Simulation summary

compound & symmetry & case & theory & remark & result & measured \\
\hline
beta-Si3N4 & - & initially P63/m & LDA & - & elastic stiffness c33 551.3 GPa; elastic stiffness c44 97.24 GPa & C33 600 GPa (β), C44 124 GPa (β) \\
tetragonal In2GaP3 & I-4m2 & - & GGA-PBEsol & - & elastic stiffness c33 105.9 GPa; elastic stiffness c44 48.05 GPa; Poisson's ratio (Voigt–Reuss–Hill average) 0.279; empirically estimated Vickers hardness 5.592 GPa; polycrystalline longitudinal sound velocity 5.120 km s⁻¹; polycrystalline transverse sound velocity 2.834 km s⁻¹ & - \\
rhombohedral Sc2Se2Te & R-3m & - & rVV10 & - & elastic stiffness c33 46.30 GPa; elastic stiffness c44 9.58 GPa; reciprocal of the direction-averaged inverse hole effective mass 0.264 m_e & - \\
trigonal ordered ZrS0.5Se1.5 & P3m1 & - & PBE+D3(BJ) & - & elastic stiffness c33 48.51 GPa; elastic stiffness c44 14.40 GPa & - \\
trigonal NbSnS4 & P-3m1 & - & r2SCAN+rVV10 & - & elastic stiffness c33 36.44 GPa; elastic stiffness c44 11.94 GPa; Poisson's ratio (Voigt–Reuss–Hill average) 0.231 & - \\
Cd2ZnTe3 & I-4m2 & - & GGA-PBE & - & elastic stiffness c33 51.26 GPa; elastic stiffness c44 20.97 GPa; Poisson's ratio (Voigt–Reuss–Hill average) 0.319; polycrystalline longitudinal sound velocity 3.262 km s⁻¹; polycrystalline transverse sound velocity 1.683 km s⁻¹; θD from the mean sound velocity 173.3 K & - \\
SrO2 & I4/mmm & at 4 GPa & GGA-PBEsol & - & elastic stiffness c33 182.3 GPa; elastic stiffness c44 32.02 GPa; Poisson's ratio (Voigt–Reuss–Hill average) 0.293; polycrystalline longitudinal sound velocity 5.860 km s⁻¹; polycrystalline transverse sound velocity 3.172 km s⁻¹; θD from the mean sound velocity 447.0 K & - \\
B4 MgO & - & - & GGA-PBE & - & elastic stiffness c33 130.4 GPa; elastic stiffness c44 58.64 GPa; Poisson's ratio (Voigt–Reuss–Hill average) 0.317; polycrystalline longitudinal sound velocity 8.052 km s⁻¹; polycrystalline transverse sound velocity 4.171 km s⁻¹; θD from the mean sound velocity 604.7 K & MgO (Fm-3m): Poisson's ratio 0.175, Debye temperature 941 K; MgO (periclase, Fm-3m): transverse speed of sound 6.01 km/s; MgO (rock salt, Fm-3m): longitudinal speed of sound 9.709 km/s (293 K, Hill average of single-crystal constants, resonance) \\
rhombohedral ordered Sc0.75In0.25N & R-3m & - & GGA-PBEsol & - & elastic stiffness c33 398.8 GPa; elastic stiffness c44 113.3 GPa & - \\
Y3InN4 & R-3m & - & r²SCAN & - & elastic stiffness c33 328.5 GPa; elastic stiffness c44 91.66 GPa; Poisson's ratio (Voigt–Reuss–Hill average) 0.248; polycrystalline longitudinal sound velocity 6.952 km s⁻¹; polycrystalline transverse sound velocity 4.024 km s⁻¹; θD from the mean sound velocity 550.0 K & - \\
La2AsF2Cl & P4mm & - & r²SCAN & - & elastic stiffness c33 109.1 GPa; elastic stiffness c44 31.14 GPa & - \\
rhombohedral Zr5Al2C3 & R-3m & - & GGA-PBEsol & - & elastic stiffness c33 248.5 GPa; elastic stiffness c44 100.0 GPa; Poisson's ratio (Voigt–Reuss–Hill average) 0.204; polycrystalline longitudinal sound velocity 7.100 km s⁻¹; polycrystalline transverse sound velocity 4.328 km s⁻¹; θD from the mean sound velocity 562.6 K & - \\
trigonal HgZn3S3Se & P3m1 & - & r²SCAN & - & elastic stiffness c33 137.1 GPa; elastic stiffness c44 22.40 GPa; Poisson's ratio (Voigt–Reuss–Hill average) 0.326; polycrystalline longitudinal sound velocity 4.370 km s⁻¹; polycrystalline transverse sound velocity 2.221 km s⁻¹; θD from the mean sound velocity 265.2 K & - \\
hexagonal BP & P-6m2 & - & rev-vdW-DF2 & - & elastic stiffness c33 27.23 GPa; elastic stiffness c44 6.31 GPa; Poisson's ratio (Voigt–Reuss–Hill average) 0.230 & BP (F-43m): Poisson's ratio 0.19 \\
Sr3BPO3 & P63/mmc & - & GGA-PBEsol & - & elastic stiffness c33 80.88 GPa; elastic stiffness c44 32.42 GPa; Poisson's ratio (Voigt–Reuss–Hill average) 0.226; polycrystalline longitudinal sound velocity 5.377 km s⁻¹; polycrystalline transverse sound velocity 3.198 km s⁻¹; θD from the mean sound velocity 397.6 K & - \\
trigonal MgZn2O3 & P3m1 & - & GGA-PBE & - & elastic stiffness c33 213.8 GPa; elastic stiffness c44 36.59 GPa & - \\
trigonal GeSSe & P3m1 & - & r2SCAN+rVV10 & - & elastic stiffness c33 31.14 GPa; elastic stiffness c44 9.50 GPa & - \\
SrTiO3 & R3m & - & GGA-PBE & - & elastic stiffness c33 234.0 GPa; elastic stiffness c44 38.59 GPa; Poisson's ratio (Voigt–Reuss–Hill average) 0.307; polycrystalline longitudinal sound velocity 6.454 km s⁻¹; polycrystalline transverse sound velocity 3.405 km s⁻¹; θD from the mean sound velocity 490.5 K & SrTiO3 (Pm-3m): Poisson's ratio 0.237; SrTiO3 (perovskite, Pm-3m): longitudinal speed of sound 8.03 km/s (isotropic aggregate value), transverse speed of sound 4.77 km/s (isotropic aggregate value), Debye temperature 689.6 K (298 K, from elastic constants, from room-temperature elastic constants) \\
trigonal Al3BiAsSb & P3m1 & - & r²SCAN & - & elastic stiffness c33 116.0 GPa; elastic stiffness c44 28.83 GPa; Poisson's ratio (Voigt–Reuss–Hill average) 0.256; polycrystalline longitudinal sound velocity 4.562 km s⁻¹; polycrystalline transverse sound velocity 2.614 km s⁻¹; θD from the mean sound velocity 284.6 K & - \\
tetragonal Li2PtH4 & I4/mmm & - & GGA-PBEsol & - & elastic stiffness c33 69.52 GPa; elastic stiffness c44 8.03 GPa; Poisson's ratio (Voigt–Reuss–Hill average) 0.304; polycrystalline longitudinal sound velocity 3.224 km s⁻¹; polycrystalline transverse sound velocity 1.712 km s⁻¹; θD from the mean sound velocity 272.7 K & - \\
trigonal CaMg2Bi2 & P-3m1 & - & GGA-PBEsol & - & elastic stiffness c33 62.47 GPa; elastic stiffness c44 26.12 GPa; Poisson's ratio (Voigt–Reuss–Hill average) 0.240; polycrystalline longitudinal sound velocity 3.509 km s⁻¹; polycrystalline transverse sound velocity 2.052 km s⁻¹; θD from the mean sound velocity 219.3 K & - \\
AlNbO4 & I-4m2 & on the lattice of ScNbO4 & GGA-PBEsol & - & elastic stiffness c33 155.1 GPa; elastic stiffness c44 61.43 GPa; Poisson's ratio (Voigt–Reuss–Hill average) 0.265; polycrystalline longitudinal sound velocity 6.810 km s⁻¹; polycrystalline transverse sound velocity 3.853 km s⁻¹; θD from the mean sound velocity 542.0 K & - \\
PbTiO2S & P4/mmm & - & GGA-PBE & - & elastic stiffness c33 160.6 GPa; elastic stiffness c44 37.25 GPa; Poisson's ratio (Voigt–Reuss–Hill average) 0.267; polycrystalline longitudinal sound velocity 5.482 km s⁻¹; polycrystalline transverse sound velocity 3.093 km s⁻¹; θD from the mean sound velocity 408.9 K & - \\
rhombohedral ScIn2AlO6 & R3 & - & GGA-PBE & - & elastic stiffness c33 240.6 GPa; elastic stiffness c44 68.67 GPa; Poisson's ratio (Voigt–Reuss–Hill average) 0.312; polycrystalline longitudinal sound velocity 6.877 km s⁻¹; polycrystalline transverse sound velocity 3.592 km s⁻¹; θD from the mean sound velocity 527.2 K & - \\
hexagonal VB2 & P63/mmc & - & r2SCAN+rVV10 & - & elastic stiffness c33 627.4 GPa; elastic stiffness c44 252.8 GPa; Poisson's ratio (Voigt–Reuss–Hill average) 0.158; polycrystalline longitudinal sound velocity 11.15 km s⁻¹; polycrystalline transverse sound velocity 7.102 km s⁻¹; θD from the mean sound velocity 1150 K & VB2 (P6/mmm): Debye temperature 810 K (calorimetric, low temperature, acoustic modes only convention, low-temperature heat capacity) \\
Be3CaO4 & I-42m & - & r2SCAN+rVV10 & - & elastic stiffness c33 143.5 GPa; elastic stiffness c44 93.33 GPa; Poisson's ratio (Voigt–Reuss–Hill average) 0.322; polycrystalline longitudinal sound velocity 8.827 km s⁻¹; polycrystalline transverse sound velocity 4.520 km s⁻¹; θD from the mean sound velocity 735.6 K & - \\
tetragonal CoCuAl & I4mm & - & GGA-PBEsol & - & elastic stiffness c33 205.9 GPa; elastic stiffness c44 131.6 GPa; Drude plasma energy ħω_p averaged over directions 4.464 eV; Drude ħω_p (ab-plane component) 4.282 eV; free-carrier plasma energy in the c direction 4.808 eV; directionally averaged resistivity–mean free path product 11.86 10⁻¹⁶ Ω m² & - \\
hexagonal GaP & P63/mmc & - & LDA & - & elastic stiffness c33 17.64 GPa; elastic stiffness c44 3.08 GPa; Poisson's ratio (Voigt–Reuss–Hill average) 0.311 & GaP (F-43m): Poisson's ratio 0.244 (isotropic average of measured elastic constants) \\
tetragonal ordered Zr0.5Hf0.5O2 & P-4m2 & - & GGA-PBEsol & - & elastic stiffness c33 314.2 GPa; elastic stiffness c44 25.71 GPa & - \\
GaPO4 & I-4 & - & BLYP & - & elastic stiffness c33 57.06 GPa; elastic stiffness c44 22.87 GPa; Poisson's ratio (Voigt–Reuss–Hill average) 0.197; polycrystalline longitudinal sound velocity 4.430 km s⁻¹; polycrystalline transverse sound velocity 2.721 km s⁻¹; θD from the mean sound velocity 353.1 K & - \\
trigonal Se & P3121 & - & GGA-PBEsol & doubtful: it relaxed to a cell whose proportions differ from the given one's by over 8% & elastic stiffness c33 105.3 GPa; elastic stiffness c44 39.89 GPa; Poisson's ratio (Voigt–Reuss–Hill average) 0.224 & C33 76.1 GPa (trigonal, single crystal, 298 K), C44 18.3 GPa (single crystal), Poisson's ratio 0.27 (from measured elastic constants, ultrasonic) \\
trigonal ordered ZnS0.5Te0.5 & P3m1 & - & GGA-PBEsol & - & elastic stiffness c33 122.4 GPa; elastic stiffness c44 21.64 GPa; Poisson's ratio (Voigt–Reuss–Hill average) 0.305; polycrystalline longitudinal sound velocity 4.318 km s⁻¹; polycrystalline transverse sound velocity 2.287 km s⁻¹; θD from the mean sound velocity 265.8 K & - \\